DFT results

Q: What does PBE give for B2 CuY (remark: without LO-TO splitting)?
A: The top zone-centre optical mode is 139 1/cm.

In the lab, K2PtC2 (P-3m1) shows a highest zone-centre phonon of 1840 cm⁻¹ (powder, Raman).
Task: estimate the WC result for K2PtC2 (P-3m1) (remark: without LO-TO splitting).
Answer: top zone-centre optical mode 1799 1/cm

Q: What does CHGNet 0.3.0 (machine-learned potential) give for 2H-Ag (under uniaxial strain of +3% in the [11̄00] direction, other dimensions fixed) (remark: without LO-TO splitting)?
A: The top zone-centre optical mode is 114 1/cm.

Task: estimate the PBEsol result for Ga₃P₂As (I4̄m2, tetragonal) (remark: without LO-TO splitting).
Answer: top zone-centre optical mode 362 1/cm

Q: What does PET-OMat-S (machine-learned potential) give for TaGeC₂ (R3m, rhombohedral) (remark: without LO-TO splitting)?
A: The top zone-centre optical mode is 655 1/cm.

Task: estimate the r²SCAN result for W2VN3 (P-6m2) (remark: without LO-TO splitting).
Answer: top zone-centre optical mode 565 1/cm

In experiments on ZnO (P63mc), the highest zone-centre phonon is 552 cm⁻¹ (the silent B1 mode, at 10 K, by inelastic neutron scattering, on a single crystal).
Task: estimate the PET-OMat-S+D3(BJ) (machine-learned potential) result for zincblende ZnO (-1.2% equibiaxial strain in (001)) (remark: without LO-TO splitting).
Answer: top zone-centre optical mode 392 1/cm

Experimentally, Sc (P63/mmc) has a highest zone-centre phonon of 230.5 cm⁻¹ (inelastic neutron scattering).
Q: What does PET-OMAD-S (machine-learned potential) give for alpha-Sc (remark: without LO-TO splitting)?
A: The top zone-centre optical mode is 194 1/cm.

Q: What does PET-OMAD-S (machine-learned potential) give for half-Heusler YAuPb (remark: without LO-TO splitting)?
A: The top zone-centre optical mode is 149 1/cm.

Q: What does PBEsol give for Ta₂NbN₃ (P6̄, hexagonal) (remark: without LO-TO splitting)?
A: The top zone-centre optical mode is 689 1/cm.

Q: What does PET-MAD-S 1.6 (machine-learned potential) give for Ni3Sn2P2 (R-3m) (remark: without LO-TO splitting)?
A: The top zone-centre optical mode is 404 1/cm.

Task: estimate the PET-MAD-S 1.6 (machine-learned potential) result for Pt2Si (I4/mmm) (+1.5% biaxial strain in the (001) plane) (remark: without LO-TO splitting).
Answer: top zone-centre optical mode 313 1/cm